Task: estimate the PBEsol+DMFT result for BaMnSO [P21/m, No. 11] ((010)-plane biaxial strain: +1%).
Answer: maximum long-time d-shell magnetic moment in the paramagnetic phase 4.744 μB and max. d-shell μ_inst 4.771 μB

Q: What does r²SCAN give for WAlSe4 [Cmmm, No. 65]?
A: The ΔEf is -0.38 eV/atom.

Q: What does r²SCAN give for KZnP [P63/mmc, No. 194]?
A: The average volume per atom is 24.2 Å³/atom.
Measurements on KZnP (P63/mmc) find a volume of 24.48 Å³/atom (diffraction).

Task: estimate the GGA-PBEsol result for Ti8Fe2ZnCd [I4/mmm, No. 139] (+1.5% uniaxial deformation along [001], cell otherwise fixed) (remark: without LO-TO splitting).
Answer: highest optical phonon frequency at Γ 334 cm⁻¹

Task: estimate the HSE result for NbCo3Al2 [P4/mmm, No. 123] (pressure: 20 GPa).
Answer: average DOS within approximately ±0.2 eV of the Fermi level 0.290 states/eV per atom

Task: estimate the SOGGA result for In3GaAsSb3 [Pm, No. 6].
Answer: ΔEf -0.04 eV/atom

Task: estimate the r2SCAN+D3(BJ) result for LaYO3 [P21/m].
Answer: static relative permittivity 12.1
Experimentally, LaYO3 (Pnma) has a static permittivity of 29 (film, La2O3 and Y2O3 combined 1:1).

Q: What does HSE give for TiNbRu2 [P4/mmm] (+2.4% shear strain between [100] and [001])?
A: The lowest zone-centre optic mode frequency (negative when imaginary) is 120.4 cm⁻¹.

Q: What does r²SCAN give for Cr2FeAl [Pmmm, No. 47] ((001)-plane biaxial strain: -2.4%)?
A: The average volume per atom is 12.1 Å³/atom.

Task: estimate the vdW-DF2 result for CsBiS2 [R3m, No. 160] (in the TlBiS2 lattice).
Answer: theoretical band gap Eg 1.15 eV
Measurements on unstrained CsBiS2 (β, CsSbS2 type, P21/c) find a band gap of 1.43 eV.

Task: estimate the PET-MAD-S 1.6 (machine-learned potential) result for chalcopyrite BeGeN2.
Answer: average volume per atom 9.2 Å³/atom

Q: What does GGA-PBEsol give for Cs5F4Cl [C2/m, No. 12] (+1.12% shear, axes [100] and [010])?
A: The ΔE vs. the undeformed cell is 0.152 meV/atom and the shear stress τ is 0.151 GPa.

Task: estimate the BEEF-vdW result for V3Zn [P4/mmm, No. 123].
Answer: ΔEf 0.01 eV/atom

Task: estimate the SCAN+rVV10 result for Mn4GaAl [Cmmm] (-3.6% biaxial strain in the (001) plane).
Answer: theoretical band gap Eg 0.00 eV

Q: What does Stillinger-Weber (force field) give for Cd3Hg2S5 [R3m, No. 160] (-3% [0001] uniaxial strain)?
A: The average volume per atom is 24.6 Å³/atom.

Task: estimate the EV93 result for CdO2 [Pa-3, No. 205] (in the MgO2 lattice).
Answer: theoretical band gap Eg 2.37 eV

Task: estimate the HSE result for Ag2HgSiS3Te [Cm, No. 8].
Answer: theoretical band gap Eg 1.13 eV

Q: What does vdW-DF3-opt2 give for SrMgO2 [P4/nmm, No. 129] (remark: doubtful)?
A: The hole effective mass (harmonic mean over directions) is 1.466 m₀.

Task: estimate the r²SCAN result for Mg2ZnO3 [Cc] (+2.4% biaxial strain in the (001) plane, other dimensions held).
Answer: ΔE vs. the undeformed cell 12.90 meV/atom and average in-plane normal stress (+ tensile, − compressive) 6.943 GPa

Task: estimate the GGA-PBEsol result for HgPb3S3Se [Pmmm, No. 47].
Answer: theoretical band gap Eg 0.00 eV

Task: estimate the PET-MAD-S 1.6+D3(BJ) (machine-learned potential) result for BiAsTe2S [P2/m, No. 10].
Answer: Hill-averaged shear modulus GH 16.90 GPa, Young's modulus (Voigt–Reuss–Hill average) 42.30 GPa and Poisson's ratio νH in the Hill approximation 0.251

Task: estimate the GGA-PBEsol result for MnCo2Ge [Fm-3m, No. 225] ((001)-plane biaxial strain: -4.5%).
Answer: average DOS within approximately ±0.2 eV of the Fermi level 0.659 states/eV per atom, avg. Fermi velocity vF 2.907 10⁵ m/s, spin polarization near the Fermi level 10.92 %, maximum site-projected spin moment 2.897 μB, ΔE vs. the undeformed cell 38.88 meV/atom and average in-plane normal stress (+ tensile, − compressive) -8.497 GPa
Experiment gives unstrained MnCo2Ge (L21, Fm-3m) an ordered moment of 3.6 μB (for Mn).

Q: What does r²SCAN give for Cs2Rb3LiF6 [C2, No. 5]?
A: The effective mass of electrons is 0.57 m₀.

Q: What does GGA-PBEsol give for CoPt4Ni [P4/mmm, No. 123] (+2.25% [100] uniaxial strain)?
A: The c is 11.07 Å, the D_calc is 18.09 g cm⁻³, the average distance from each atom to its closest neighbor is 2.597 Å, the smallest first-neighbour distance of cobalt is 2.605 Å, the distance from Co to its farthest first-shell neighbor is 2.761 Å and the mean lateral strain ε_lat is -0.708 %.

Q: What does r2SCAN+D3(BJ) give for ZrTiTe4 [P2/m, No. 10] (-2% [001] uniaxial strain)?
A: The lowest zone-centre optic mode frequency (negative when imaginary) is 78.63 cm⁻¹.

Q: What does HSE give for CaPtSi [P4/nmm, No. 129]?
A: The average DOS within approximately ±0.2 eV of the Fermi level is 0.412 states/eV per atom.

Q: What does optB88-vdW give for YScTi [I4mm] (on the lattice of YScZr)?
A: The average DOS within approximately ±0.2 eV of the Fermi level is 1.873 states/eV per atom and the avg. Fermi velocity vF is 1.906 10⁵ m/s.

Task: estimate the DFT-LDA result for Si [Cmcm, No. 63].
Answer: average DOS within approximately ±0.2 eV of the Fermi level 0.392 states/eV per atom and avg. Fermi velocity vF 14.51 10⁵ m/s

Task: estimate the HSE result for Cd5SSe3Te [R3m, No. 160] (pressure: 2 GPa).
Answer: lowest zone-centre optic mode frequency (negative when imaginary) 21.63 cm⁻¹

Q: What does DD-r2SCANH give for NaBeAs [P63/mmc, No. 194]?
A: The theoretical direct gap Eg,dir is 2.594 eV.

Q: What does GGA-PBEsol give for Ta2RhPd [P4/mmm]?
A: The ΔEf is -0.40 eV/atom.

Task: estimate the r²SCAN result for NbAs2 [C2/m] (+1.5% biaxial strain in the (001) plane, other dimensions held).
Answer: ΔE vs. the undeformed cell 8.198 meV/atom and average in-plane normal stress (+ tensile, − compressive) 4.634 GPa